Formula	Symmetry	Case	Functional	Result	experimental value
C3H5N9	P-1	at 4.5 GPa	HSE06+D3(BJ)	calculated minimum direct band gap 4.351 eV	-
Nb2O5	P-1	-	GW (G0W0 from HSE06)	calculated minimum direct band gap 4.948 eV	Nb2O5 (orthorhombic T-phase, Pbam): band gap 3.42 eV (powder, UV-vis spectroscopy)
C7H5Br2NO2	P-1	at 3 GPa	r2SCAN+D3(BJ)	calculated minimum direct band gap 2.865 eV	-
CdHfN2	P3m1	on the lattice of ZnHfN2	HSE06	calculated minimum direct band gap 2.966 eV; stiffness matrix element C11 461.5 GPa; stiffness matrix element C12 196.3 GPa; stiffness matrix element C13 218.9 GPa; stiffness matrix element C33 489.2 GPa; stiffness matrix element C44 -71.17 GPa	-
Li3Ba2SrAsSb2	Amm2	-	PBEsol	calculated minimum direct band gap 0.775 eV	-
C18H12F4	P-1	-2% uniaxial strain along [010]	non-SCC DFTB+LJ (tight binding)	calculated minimum direct band gap 2.162 eV	-
O	C2/m	at 3 GPa	HSE06+D3(BJ)	calculated minimum direct band gap 1.899 eV	-
Nb3TeCl7	P3m1	-	HSE06+D3(BJ)	calculated minimum direct band gap 1.609 eV	-
CdGeP2	P-4m2	-	HSE06	calculated minimum direct band gap 0.534 eV	CdGeP2 (I-42d): band gap 1.8 eV
ordered PbSe0.5Te0.5	-	two-dimensional structure	evGW0@r2SCAN	calculated minimum direct band gap 1.882 eV	-
Hf3S5Te	P3m1	ε_biax = +3.6% in the (0001) plane, all other strains zero	HSE06+D3(BJ)	calculated minimum direct band gap 0.777 eV	-
Ag2MgSiS4	Pmn2_1	-	PBE0	calculated minimum direct band gap 3.539 eV	-